Computed values

[r2SCAN+rVV10] Ba4Au2Br (space group #166): formation energy per atom = -0.97 eV atom⁻¹
[r2SCAN meta-GGA] Cs2MgGe (space group #63): volume per atom = 42.8 Å³/atom
[r2SCAN+rVV10] Al2TaSbO8 (space group #44): calculated band-gap energy = 3.16 eV
[r2SCAN meta-GGA] Ba2VAs3 (space group #62): shear modulus = 22 GPa, Young's modulus of elasticity = 56 GPa
[r2SCAN meta-GGA] LaPd4B (space group #191): formation energy per atom = -0.67 eV atom⁻¹
[r2SCAN+rVV10] CsZr6Nb6Ge12Sb8Te4 (space group Fmmm): ρ_calc = 6.77 g/cc, formation energy with respect to competing phases = 37 meV per atom, cohesive energy Ec = 4.90 eV atom⁻¹, density of states at the Fermi energy = 0.30 per eV per atom
[r2SCAN meta-GGA] KZn2Ta2F15 (space group #167): ρ_calc = 4.49 g/cc, formation energy with respect to competing phases = 40 meV per atom, cohesive energy Ec = 4.84 eV atom⁻¹
[r2SCAN meta-GGA] Ti6RhGa (space group P4/mmm): calculated band-gap energy = 0.00 eV
[r2SCAN+rVV10] Bi2Sb2Te3 (space group #166): calculated band-gap energy = 0.00 eV
[r2SCAN+rVV10] K2W7S16 (space group #7), (201) surface plane (remark: may be polar): specific surface energy = 0.67 J/m²
[r2SCAN meta-GGA] InMo6Se2S6 (space group #148): bulk modulus = 62 GPa
[r2SCAN+rVV10] BaLa2Ga5 (space group #166): calculated band-gap energy = 0.00 eV
[r2SCAN meta-GGA] IrPd8Au3Sb12 (space group #162): formation energy per atom = -0.30 eV atom⁻¹
[r2SCAN meta-GGA] ScTi2Ni4Pd5 (space group P4/mmm), neutral Ti vacancy, Ti-rich: formation energy = 4.03 eV
[HSE06 hybrid DFT] GdTiO3 (space group #62): formation energy per atom = -3.37 eV atom⁻¹
[r2SCAN+D4] Li2TiN2 (space group #164): bulk modulus = 142 GPa
[r2SCAN meta-GGA] Zn2(C2H8N2)(HPO3)2 (space group #14): magnetization M = 0.00 μB per atom
[r2SCAN meta-GGA] Bi2GeTeO8 (space group #13): volume per atom = 13.7 Å³/atom
[r2SCAN+rVV10] CsRbIn2Sb2Te2 (space group #2): surface energy weighted by Wulff facet area fractions = 0.28 J/m², fractional area of the dominant set of symmetry-equivalent faces on the Wulff polyhedron = 30 %, flatness of the minimum-surface-energy crystal shape = 1.15, Wulff shape elongation = 1.83, equilibrium crystal shape (ECS) sphericity Ψ = 0.85, ΔEf (5 nm particle) = -0.567 eV atom⁻¹
[RPBE] Zr2AgH3 (space group #129), (001) surface plane (remark: on (001), nearest to Ag): RPBE activation energy for N2 dissociation from the gas phase = 1.99 eV
[r2SCAN (on a learned potential's structures, which DFT didn't relax again where its forces were small, with any size correction from that potential's own relaxations)] 10H-SiC (space group #156): migration energy Em of Cu_i along the easiest route = 1.62 eV
[r2SCAN+rVV10] Ta2Mn2SiP (space group #26), (010) surface plane: work function Φ = 4.22 eV
[r2SCAN+rVV10] γ-Mg2SiO4: volume per atom = 9.3 Å³/atom [experiment: volume 9.36 Å³/atom (diffraction)]
[r2SCAN meta-GGA] Ba2GaRhSe5 (space group #2): ρ_calc = 5.60 g/cc, formation energy with respect to competing phases = 90 meV per atom, cohesive energy Ec = 4.12 eV atom⁻¹
[r2SCAN+D4] LaI2 (space group #164): volume per atom = 40.8 Å³/atom [experiment: LaI2 (I4/mmm): volume 35.81 Å³/atom (diffraction)]
[r2SCAN meta-GGA] Sm2HfN3 (space group #12): shear modulus = 134 GPa, Young's modulus of elasticity = 326 GPa
[HSE06 hybrid DFT] ordered inverse spinel Mg2TiO4: calculated direct band gap = 5.31 eV, ρ_calc = 3.57 g/cc, formation energy with respect to competing phases = -5 meV per atom [experiment: density 3.52 g/cm³ (tetragonal)]
[HSE06+D3] AgCu2AsS4 (space group #31): volume per atom = 18.9 Å³/atom
[RPBE] Pr4N2F (space group #166), (0001) surface plane: RPBE adsorption energy of N = -0.83 eV
[vdW-DF-cx] AgSeO3 (space group C2/m): ρ_calc = 4.91 g/cc, formation energy with respect to competing phases = 27 meV per atom, density of states at the Fermi energy = 0.34 per eV per atom
[r2SCAN meta-GGA] Ni6PtGa (space group #225): magnetization M = 0.43 μB per atom
[r2SCAN+rVV10, with faces that a learned potential relaxed and DFT didn't] Sr5Pt4Sb4Cl2 (space group #166): nanoparticle formation energy ΔEf at a size of 5 nm, using slab models relaxed only with a machine-learned interatomic potential = -1.283 eV atom⁻¹